{"compound": "Sb2SeTe2", "system": "sheet, two layers, parallel, Se over a deeper Te", "method": "PBE+D3(BJ)", "remark": "doubtful", "EA [eV]": 4.1}
{"compound": "molybdenum trioxide (MoO3)", "space_group": "#129", "experiment": "MoO3 (Pnma): volume 12.68 Å³/atom (diffraction)", "method": "SevenNet-0 (machine-learned potential)", "V/N [A^3/atom]": 15}
{"compound": "Mg2CdZnSe4", "space_group": "#12", "method": "r²SCAN", "theoretical density [g/cm3]": 5.433, "average nearest-neighbour interatomic distance [Å]": 2.718, "unit-cell parameter a [Å]": 12.86, "b lattice parameter [Å]": 3.884, "c-axis lattice parameter [Å]": 6.744, "conventional-cell β [degrees]": 100.2}
{"compound": "TaMo", "space_group": "#129", "system": "superlattice with a 2 + 2 repeat", "method": "PBEsol", "bulk resistivity × MFP, c direction [10⁻¹⁶ Ω m²]": 7.834}
{"compound": "TaWN", "space_group": "#166", "system": "superlattice with a 2 + 2 repeat", "method": "PET-OMat-S (machine-learned potential)", "single-crystal elastic constant C44 [GPa]": 74.34}
{"compound": "Hf2N2IBr", "system": "2D form, 2L, θ = 180°, I atop Hf", "method": "PET-MAD-S 1.6+D3(BJ) (machine-learned potential)", "adhesion energy between the two layers [J/m²]": 0.330}
{"compound": "PtSeTe", "system": "sheet, two layers, turned 180°, Te over Se", "method": "SCAN", "remark": "doubtful", "ionization potential [eV]": 5.7}
{"compound": "tungsten disulfide (WS2)", "system": "2D form, 2L, θ = 180°, S atop W", "method": "HSE06@PBE", "calculated band-gap energy [eV]": 1.9}